Compound	Symmetry	System	Theory	Remark	Result	observed
Cu₂SnTeSe₂	Cmc2₁	-	HSE06+D3	-	maximum phonon frequency ω_max at Γ (HSE06, no NAC) 259 1/cm; strongest IR line intensity normalized to the sum of all IR intensities, calculated with HSE06 25 %; IR intensity of the strongest mode (HSE06) 129 km/mol per formula unit; summed intensity of all IR-active modes per unit volume with the HSE06 hybrid functional 3.64 km/mol per Å³; wavenumber of the most intense infrared band calculated with HSE06 180 1/cm	-
Ca₂Ti₃O₈ (calcium titanium oxide)	C2/m	-	r²SCAN	-	κL along a at 300 K (BTE, r2SCAN) 2.71 W/m-K; BTE-calculated b-direction phonon thermal conductivity κph at 300 K in r2SCAN 2.95 W/m-K; κL along c at 300 K (r2SCAN-BTE) 3.14 W/m-K; phonon mean free path at which the normalized cumulative κL reaches 0.5 (BTE with r2SCAN, T = 300 K) 12.5 nm; direction-averaged phonon thermal conductivity of the isotopically pure crystal at 300 K from the Boltzmann transport equation with r2SCAN 2.91 W/m-K; four-phonon contribution to the total scattering rate of heat-carrying phonons at 300 K (BTE, r2SCAN) 20.4 %	-
ordered InSb₀.₂₅As₀.₇₅	P-43m	-	Boltzmann equation in r2SCAN+rVV10	without scattering by electrons	κph anisotropy ratio (max/min, 300 K, r2SCAN-BTE) 1.00; κ_lat along the lowest-conductivity axis (T = 300 K, BTE, r²SCAN) 14.33 W/m-K; average κ_lat (r2SCAN+vdW, 300 K) 14.33 W/m-K	-
intermetallic NdMgBi₂	P4/nmm	NM calculation	r2SCAN+rVV10	-	shear modulus G 26 GPa; E-modulus 66.5 GPa	-
Cu₂CdSiTe₂Se₂	Fmm2	-	an optimally tuned hybrid with spin-orbit coupling	-	calculated energy gap 1.31 eV	-
SrCu₃Si₂ (strontium copper silicide)	P6/mmm	(21-31) slab	r²SCAN	-	surface energy 0.80 J/m^2	-
Cr2AlC MAX phase	P63/mmc	-	GGA-PBEsol	-	compression modulus 203 GPa	bulk modulus = 165 GPa (powder, synchrotron X-ray diffraction in diamond-anvil cell)
Ba₂CdTe₃ (barium cadmium telluride)	Pnma	-	Boltzmann equation in r2SCAN+rVV10	-	coherence fraction κC/(κP + κC) at 300 K in vdW-corrected r2SCAN 13.86 %; κph anisotropy ratio (max/min, 300 K, r2SCAN-BTE) 1.70; κ_lat along the lowest-conductivity axis (T = 300 K, BTE, r²SCAN) 0.80 W/m-K; mode-averaged phonon linewidth normalized by frequency at 300 K in r2SCAN with van der Waals corrections 2.1 %; directionally averaged lattice thermal conductivity κL at 300 K from the r2SCAN phonon BTE 1.04 W/m-K	-